r2SCAN+rVV10 run on ordered Rb0.5Na0.5CdSb [P-3m1] finished: D(EF) with spin-orbit interaction = 0.008 per eV per atom
r2SCAN run on La2Pt6InB [R-3m] finished: ε1 at 633 nm = 0.43, dielectric loss factor ε″ at 633 nm wavelength = 19
HSE06 run on LaVO4 [P21/c] finished: calculated minimum direct band gap = 5.25 eV, calculated band gap in the presence of spin-orbit coupling = 5.15 eV [observed: optical gap = 3.4 eV (roughly, from a Tauc plot that assumes an indirect gap, at room temperature, by diffuse reflectance, on a polycrystal)]
r2SCAN run on Li2GaBO4 [I-4] finished: ΔHf = -2.36 eV/atom